First-principles data

CdN₂Si in P6̄m2, no. 187 | r2SCAN+D3(BJ) | ρ 4.922 g/cm^3 | mean NN distance 1.946 Å | a 3.371 Å | cell parameter along the c axis 5.777 Å | mean distance between the cadmium site and the 3 closest atoms 1.946 Å
NiSi (nickel monosilicide) in P6₃/mmc, no. 194, started as NiAs type | PBE | ρ 5.606 g/cm^3 | mean NN distance 2.358 Å | a 3.510 Å | cell parameter along the c axis 4.818 Å | minimum nearest-neighbour distance for Ni 2.358 Å; vs experiment: NiSi (B31 (MnP type), Pnma): density = 5.86 g/cm³
LuAuSn in P63mc | PBEsol | ρ 12.34 g/cm^3 | mean NN distance 2.808 Å | a 4.588 Å | cell parameter along the c axis 7.241 Å | mean distance between the lutetium site and the 14 closest atoms 3.286 Å
In (indium metal) in Im3̄m, no. 229 | PBE | ρ 6.900 g/cm^3 | mean NN distance 3.299 Å | a 3.809 Å | mean distance between the indium site and the 8 closest atoms 3.299 Å; vs experiment: In (A6, I4/mmm): density = 7.31 g/cm³ (298 K)
GaInS₂ in I222, no. 23 | PBE | ρ 4.284 g/cm^3 | mean NN distance 2.565 Å | a 6.387 Å | cell parameter along the b axis 7.732 Å | cell parameter along the c axis 7.807 Å | mean distance between the sulfur site and the 2 closest atoms 2.416 Å
Ga₂N₆Sc₃Y in Pmm2, no. 25 | PBE | ρ 5.330 g/cm^3 | mean NN distance 2.206 Å | a 3.186 Å | cell parameter along the b axis 4.618 Å | cell parameter along the c axis 9.471 Å | mean distance between the gallium site and the 6 closest atoms 2.239 Å
N₂NbV in Imm2, no. 44 | PBEsol | ρ 7.450 g/cm^3 | mean NN distance 2.117 Å
Ga2AlN3 in Immm | PBEsol | ρ 6.376 g/cm^3 | mean NN distance 2.066 Å | a 2.947 Å | cell parameter along the b axis 4.166 Å | cell parameter along the c axis 8.844 Å | mean distance between the gallium site and the 6 closest atoms 2.096 Å
SbGa7PAs7 in Cm | PBE | ρ 5.011 g/cm^3 | mean NN distance 2.480 Å | a 27.76 Å | cell parameter along the b axis 4.034 Å | cell parameter along the c axis 6.990 Å | conventional unit-cell parameter β 99.46 degrees
Al₂Ba₃Si₂ in Immm, no. 71 | r2SCAN | ρ 3.925 g/cm^3 | mean NN distance 2.970 Å | a 4.306 Å | cell parameter along the b axis 5.141 Å | cell parameter along the c axis 19.96 Å | mean distance between the silicon site and the 2 closest atoms 2.545 Å; vs experiment: a = 4.204, b = 5.081, c = 19.57 Å (diffraction, on the paper's own axes)
Ga4Ge3 in C2/m | PBE | ρ 5.846 g/cm^3 | mean NN distance 2.739 Å | a 12.03 Å | cell parameter along the b axis 4.123 Å | cell parameter along the c axis 6.407 Å | conventional unit-cell parameter β 117.3 degrees
Bi₄GeTe₇ in P3̄m1, no. 164 | r2SCAN+rVV10 | ρ 7.426 g/cm^3 | mean NN distance 3.062 Å | a 4.364 Å | cell parameter along the c axis 24.43 Å | mean distance between the bismuth site and the 6 closest atoms 3.159 Å; vs experiment: density = 7.638 g/cm³ (trigonal, calculated from X-ray cell), a = 4.352, c = 23.925 Å (hexagonal)